La3Ni3Ge2 (Cmcm); DFT-r2SCAN; unscreened plasma energy of free electrons: 2.01 eV; least unscreened plasma energy over polarisations: 1.55 eV; lowest plasmon: 12.76 eV; plasmonic quality −ε1/ε2 at 633 nm: 0.05; sunlight absorbed by an opaque piece: 45 %; daylight through a 10 nm film: 29 %
Ba3Ca2Au4 (C2/m); DFT-r2SCAN; unscreened plasma energy of free electrons: 2.31 eV; least unscreened plasma energy over polarisations: 2.03 eV; lowest plasmon: 2.77 eV; width of clear window above plasmon: 0.00 eV; plasmonic quality −ε1/ε2 at 633 nm: 1.1; sunlight absorbed by an opaque piece: 40 %
SrNi4Al8 (I4/mmm); DFT-r2SCAN; unscreened plasma energy of free electrons: 4.01 eV; least unscreened plasma energy over polarisations: 3.45 eV; lowest plasmon: 15.95 eV; sunlight absorbed by an opaque piece: 41 %; daylight through a 10 nm film: 26 %; width of hyperbolic range: 0.00 eV
Sc4Ru2In5 (P2/m); DFT-r2SCAN; unscreened plasma energy of free electrons: 3.98 eV; least unscreened plasma energy over polarisations: 3.36 eV; lowest plasmon: 12.39 eV; plasmonic quality −ε1/ε2 at 633 nm: 0.25; sunlight absorbed by an opaque piece: 37 %; daylight through a 10 nm film: 26 %
PtCu2Al6 (Immm); DFT-r2SCAN; unscreened plasma energy of free electrons: 7.41 eV; least unscreened plasma energy over polarisations: 7.20 eV; lowest plasmon: 2.33 eV; width of clear window above plasmon: 0.00 eV; plasmonic quality −ε1/ε2 at 633 nm: 2.3; sunlight absorbed by an opaque piece: 26 %
MgZr2Rh2 (P4/mbm); DFT-r2SCAN; unscreened plasma energy of free electrons: 3.49 eV; least unscreened plasma energy over polarisations: 2.83 eV; lowest plasmon: 12.76 eV; sunlight absorbed by an opaque piece: 44 %; daylight through a 10 nm film: 23 %; width of hyperbolic range: 0.00 eV
Y2Ni2Zn (Immm); DFT-r2SCAN; unscreened plasma energy of free electrons: 3.91 eV; least unscreened plasma energy over polarisations: 2.85 eV; lowest plasmon: 13.21 eV; plasmonic quality −ε1/ε2 at 633 nm: 0.07; sunlight absorbed by an opaque piece: 40 %; daylight through a 10 nm film: 24 %
Pt5Ag3 (Amm2); DFT-r2SCAN; unscreened plasma energy of free electrons: 4.85 eV; least unscreened plasma energy over polarisations: 4.02 eV; lowest plasmon: 23.85 eV; plasmonic quality −ε1/ε2 at 633 nm: 0.67; sunlight absorbed by an opaque piece: 28 %; daylight through a 10 nm film: 23 %
Mg2NiRh (Fm-3m); DFT-r2SCAN; unscreened plasma energy of free electrons: 5.57 eV; lowest plasmon: 15.09 eV; plasmonic quality −ε1/ε2 at 633 nm: 0.54; sunlight absorbed by an opaque piece: 36 %; daylight through a 10 nm film: 29 %; mean interband ε2 from 800 to 2500 nm: 27
LaRh2P2 (P4/nmm); DFT-r2SCAN; unscreened plasma energy of free electrons: 3.25 eV; least unscreened plasma energy over polarisations: 2.11 eV; plasmonic quality −ε1/ε2 at 633 nm: 0.01; sunlight absorbed by an opaque piece: 49 %; daylight through a 10 nm film: 34 %; mean interband ε2 from 800 to 2500 nm: 27
ScAu2Al (Fm-3m); DFT-r2SCAN; unscreened plasma energy of free electrons: 6.25 eV; lowest plasmon: 12.67 eV; plasmonic quality −ε1/ε2 at 633 nm: 0.79; sunlight absorbed by an opaque piece: 36 %; daylight through a 10 nm film: 37 %; mean interband ε2 from 800 to 2500 nm: 26
LaPd4Ga2 (P42/mnm); DFT-r2SCAN; unscreened plasma energy of free electrons: 3.96 eV; least unscreened plasma energy over polarisations: 3.23 eV; plasmonic quality −ε1/ε2 at 633 nm: 0.28; sunlight absorbed by an opaque piece: 39 %; daylight through a 10 nm film: 24 %; width of hyperbolic range: 0.00 eV
Y3IrIn5 (P-62m); DFT-r2SCAN; unscreened plasma energy of free electrons: 3.03 eV; least unscreened plasma energy over polarisations: 2.81 eV; lowest plasmon: 12.75 eV; sunlight absorbed by an opaque piece: 49 %; daylight through a 10 nm film: 24 %; width of hyperbolic range: 0.00 eV
Mn2NiPtN (P4/mmm); DFT-r2SCAN; unscreened plasma energy of free electrons: 4.03 eV; least unscreened plasma energy over polarisations: 3.33 eV; lowest plasmon: 9.45 eV; sunlight absorbed by an opaque piece: 45 %; daylight through a 10 nm film: 22 %; width of hyperbolic range: 0.00 eV
BaNiPdAs2 (I-4m2); DFT-r2SCAN; unscreened plasma energy of free electrons: 4.35 eV; least unscreened plasma energy over polarisations: 2.49 eV; lowest plasmon: 12.98 eV; plasmonic quality −ε1/ε2 at 633 nm: 0.01; sunlight absorbed by an opaque piece: 49 %; daylight through a 10 nm film: 53 %
PdTi6N4 (Cmcm); DFT-r2SCAN; unscreened plasma energy of free electrons: 2.81 eV; least unscreened plasma energy over polarisations: 1.88 eV; lowest plasmon: 11.92 eV; plasmonic quality −ε1/ε2 at 633 nm: 0.22; sunlight absorbed by an opaque piece: 40 %; daylight through a 10 nm film: 28 %
RhCuZn2 (Fm-3m); DFT-r2SCAN; unscreened plasma energy of free electrons: 7.17 eV; lowest plasmon: 13.62 eV; plasmonic quality −ε1/ε2 at 633 nm: 0.65; sunlight absorbed by an opaque piece: 32 %; daylight through a 10 nm film: 37 %; mean interband ε2 from 800 to 2500 nm: 15
Sr2LaZn2As4 (C2/m); r²SCAN+rVV10; unscreened plasma energy of free electrons: 2.37 eV; least unscreened plasma energy over polarisations: 0.27 eV; lowest plasmon: 0.99 eV; interband onset: 1.24 eV; width of clear window above plasmon: 0.25 eV; sunlight absorbed by an opaque piece: 65 %
Ca4SbAs2 (I-42d); r²SCAN+rVV10; unscreened plasma energy of free electrons: 1.90 eV; lowest plasmon: 13.88 eV; sunlight absorbed by an opaque piece: 69 %; daylight through a 10 nm film: 74 %; width of hyperbolic range: 0.00 eV; mean interband ε2 from 800 to 2500 nm: 10
SrCu4P2 (P42/mnm); DFT-r2SCAN; unscreened plasma energy of free electrons: 3.13 eV; least unscreened plasma energy over polarisations: 2.63 eV; lowest plasmon: 15.88 eV; sunlight absorbed by an opaque piece: 54 %; daylight through a 10 nm film: 26 %; width of hyperbolic range: 0.00 eV
MgCuAl3 (P21/m); DFT-r2SCAN; unscreened plasma energy of free electrons: 6.56 eV; least unscreened plasma energy over polarisations: 5.58 eV; lowest plasmon: 14.92 eV; plasmonic quality −ε1/ε2 at 633 nm: 1.1; sunlight absorbed by an opaque piece: 19 %; daylight through a 10 nm film: 11 %
Ca2Ni3Sn (R-3m); DFT-r2SCAN; unscreened plasma energy of free electrons: 4.08 eV; least unscreened plasma energy over polarisations: 3.32 eV; lowest plasmon: 13.04 eV; plasmonic quality −ε1/ε2 at 633 nm: 0.62; sunlight absorbed by an opaque piece: 37 %; daylight through a 10 nm film: 42 %
LaYGa6 (P-6m2); DFT-r2SCAN; unscreened plasma energy of free electrons: 4.10 eV; least unscreened plasma energy over polarisations: 3.08 eV; lowest plasmon: 13.64 eV; plasmonic quality −ε1/ε2 at 633 nm: 0.36; sunlight absorbed by an opaque piece: 35 %; daylight through a 10 nm film: 15 %
Ca2Rh2Tl3 (C2/m); DFT-r2SCAN; unscreened plasma energy of free electrons: 3.47 eV; least unscreened plasma energy over polarisations: 2.67 eV; lowest plasmon: 10.71 eV; plasmonic quality −ε1/ε2 at 633 nm: 0.12; sunlight absorbed by an opaque piece: 42 %; daylight through a 10 nm film: 28 %
Ba2Pd4AgSb3 (P-4m2); DFT-r2SCAN; unscreened plasma energy of free electrons: 3.89 eV; least unscreened plasma energy over polarisations: 2.91 eV; lowest plasmon: 11.72 eV; plasmonic quality −ε1/ε2 at 633 nm: 0.13; sunlight absorbed by an opaque piece: 48 %; daylight through a 10 nm film: 46 %
SrPdAl (Pnma); DFT-r2SCAN; unscreened plasma energy of free electrons: 3.68 eV; least unscreened plasma energy over polarisations: 2.69 eV; lowest plasmon: 11.75 eV; plasmonic quality −ε1/ε2 at 633 nm: 0.35; sunlight absorbed by an opaque piece: 37 %; daylight through a 10 nm film: 31 %
V6NiAs (Pm-3); DFT-r2SCAN; unscreened plasma energy of free electrons: 3.10 eV; lowest plasmon: 20.19 eV; plasmonic quality −ε1/ε2 at 633 nm: 0.29; sunlight absorbed by an opaque piece: 34 %; daylight through a 10 nm film: 14 %; mean interband ε2 from 800 to 2500 nm: 62
Ba2Ag3InAl4 (P-4m2); DFT-r2SCAN; unscreened plasma energy of free electrons: 4.15 eV; least unscreened plasma energy over polarisations: 2.90 eV; lowest plasmon: 10.90 eV; plasmonic quality −ε1/ε2 at 633 nm: 0.45; sunlight absorbed by an opaque piece: 37 %; daylight through a 10 nm film: 33 %
LaAlSi (I-4m2); DFT-r2SCAN; unscreened plasma energy of free electrons: 1.94 eV; least unscreened plasma energy over polarisations: 1.82 eV; lowest plasmon: 13.88 eV; plasmonic quality −ε1/ε2 at 633 nm: 0.01; sunlight absorbed by an opaque piece: 46 %; daylight through a 10 nm film: 30 %; vs experimental value: LaAlSi (I41md): plasma energy 1.49 eV (single crystal, 295 K, infrared reflectivity)
SrNi2Pt (R-3m); DFT-r2SCAN; unscreened plasma energy of free electrons: 3.60 eV; least unscreened plasma energy over polarisations: 1.92 eV; lowest plasmon: 7.12 eV; plasmonic quality −ε1/ε2 at 633 nm: 0.23; sunlight absorbed by an opaque piece: 44 %; daylight through a 10 nm film: 38 %
La3SnN (P63/mmc); r²SCAN+rVV10; unscreened plasma energy of free electrons: 2.40 eV; least unscreened plasma energy over polarisations: 2.33 eV; lowest plasmon: 12.14 eV; sunlight absorbed by an opaque piece: 55 %; daylight through a 10 nm film: 39 %; width of hyperbolic range: 0.00 eV
Mg2Cu5Ga4 (Fmmm); DFT-r2SCAN; unscreened plasma energy of free electrons: 5.22 eV; least unscreened plasma energy over polarisations: 4.54 eV; lowest plasmon: 13.28 eV; plasmonic quality −ε1/ε2 at 633 nm: 0.72; sunlight absorbed by an opaque piece: 30 %; daylight through a 10 nm film: 20 %